DFT results

Formula, Space group, System, Theory, Remark, ω_max(Γ) [cm-1], experimental value
Hf4MnPd3, P4/mmm, -, PET-OMat-S (machine-learned potential), without LO-TO splitting, 217, -
CO2, Pbcn, at 1.5 GPa, r2SCAN+D3(BJ), without LO-TO splitting, 2411, "CO2 (alpha-CO2 (cubic), Pa-3): highest zone-centre phonon 2344 cm⁻¹ (film, 65 K, infrared transmission spectroscopy)"